- NaScPb2O6 (R3), biaxially strained by +1% in the (10-10) plane: PBEsol (remark: doubtful) static dielectric constant 17
- Pb2SeTe (Pmm2), [010] axis strained by +2.4%, remaining dimensions unchanged: r2SCAN calculated electronic band gap 0.7 eV; vs observed: unstrained PbSe0.5Te0.5 (alloy, Fm-3m): band gap 0.3 eV (300 K, optical gap)
- Hf3TiRh4As4 (P-43m): PBEsol lowest Γ-point phonon frequency excluding acoustic modes (imaginary reported as negative) 113.0 1/cm
- AuPdCuSn (I-4m2): PBEsol density of states within about 0.2 eV of the Fermi energy 0.424 states/eV per atom, Fermi-surface average of v_F 7.961 10⁵ m/s, G_Hill 25.25 GPa, E_Hill 71.70 GPa, elastic modulus C11 170.4 GPa, elastic modulus C12 131.4 GPa
- Ta2CoAl3 (R-3m), +1% uniaxial strain along [11-20], other dimensions held: SevenNet-l3i5 (machine-learned potential) lowest Γ-point phonon frequency excluding acoustic modes (imaginary reported as negative) 63.42 1/cm
- CsF2 (I4/mmm), shear strain of +5.4% between the [110] and [001] directions: mBEEF density of states within about 0.2 eV of the Fermi energy 0.629 states/eV per atom, Fermi-surface average of v_F 3.701 10⁵ m/s
- CsRbTe2 (Pmc2_1), biaxially strained by +2% in the (001) plane: PBEsol energy difference ΔE with respect to the unstrained lattice 1.635 meV atom⁻¹, average of the two in-plane principal stresses (tension taken as positive) 0.295 GPa
- tungsten oxytetrachloride (WOCl4) (I4), biaxially strained by +0.5% in the (001) plane: rVV10 calculated minimum direct energy gap 1.891 eV
- LaScMo10 (I4/mmm): PET-OMAD-S (machine-learned potential) B_0 168 GPa
- Zr3GeO8 (I-42m): PBEsol atomic volume 11 Å^3/atom; vs observed: volume 10.91 Å³/atom (diffraction)
- Lu2Rh2Sb (Immm): PET-OMat-S (machine-learned potential) formation energy from the elements -0.9 eV atom⁻¹
- SbNO (Cc): PBEsol (remark: without LO-TO splitting) highest phonon wavenumber at q = 0 (without LO–TO splitting) 843 1/cm
- Sr2Ag (Pnnm), at 2 GPa: AM05 (remark: without LO-TO splitting) highest phonon wavenumber at q = 0 (without LO–TO splitting) 159 1/cm
- ZrW2Mo5 (I4/mmm): HSE06 lowest Γ-point phonon frequency excluding acoustic modes (imaginary reported as negative) 121.8 1/cm
- AgCuZnSiSe4 (I-4): SCAN+rVV10 formation energy from the elements -0.4 eV atom⁻¹
- TlMgCuS2 (P2/c), at 1.5 GPa: DD-RSH-CAM calculated electronic band gap 2.9 eV